Computed values

- ZnPSe$_2$S (P-1): MACE-MPA-0+D3(BJ) (machine-learned potential) lowest ω$_{opt}$(Γ) (< 0 if imaginary) 52.95 1/cm
- PbMnBr$_2$I$_2$ (C2/m): rVV10 formation energy -0.95 eV per atom
- BaSrBr2I2 (Imma): PBEsol formation energy -2.16 eV per atom
- CuAu-type NbIr, -1% uniaxial strain along [100]: SCAN density of states within about 0.2 eV of the Fermi energy 0.769 states/eV per atom, ⟨v$_F$⟩ 6.402 10⁵ m/s
- Cu$_2$ZnCl$_4$ (I-42m): PBEsol single-crystal elastic constant C13 21.38 GPa, single-crystal elastic constant C33 35.65 GPa, single-crystal elastic constant C44 15.96 GPa, ν$_{VRH}$ 0.312, speed of sound (longitudinal, polycrystalline) 3.184 km s⁻¹, polycrystalline shear wave velocity 1.665 km s⁻¹
- Cu2CoSiSe4 (Fmm2): PBEsol crystallographic density D$_x$ 5.509 g/cm³, avg. NN distance r$_{NN}$ 2.341 Å, lattice parameter along the a axis 7.652 Å, b-axis lattice constant 7.671 Å, c lattice constant 10.89 Å, Co-site bond length averaged over the 4 nearest neighbours 2.345 Å; vs experiment: Cu2CoSiSe4 (orthorhombic, Pmn21): density = 5.32 g/cm³ (calculated from X-ray cell)
- NiCo (Pm-3m): MEAM (force field) cell volume per atom 11.0 Å^3/atom
- TiWPt$_6$ (P-6m2): HSE06 calculated bandgap energy 0.00 eV
- Co$_2$NbSi$_2$ (I4/mmm): BLYP density of states within about 0.2 eV of the Fermi energy 0.495 states/eV per atom
- HoCo3B2 (P6/mmm), +1.5% uniaxial strain along [11-20]: OFR2 total magnetic moment per atom 0.71 μB per atom; vs experiment: unstrained HoCo3B2 (P6/mmm): saturation moment per atom = 1.627 μB (magnetization at 4.2 K up to 7 T)
- LaPdP (I41md): BEEF-vdW lowest ω$_{opt}$(Γ) (< 0 if imaginary) 60.43 1/cm
- MgLu$_2$Al$_7$ (P-4m2): r²SCAN (remark: doubtful) density of states within about 0.2 eV of the Fermi energy 0.342 states/eV per atom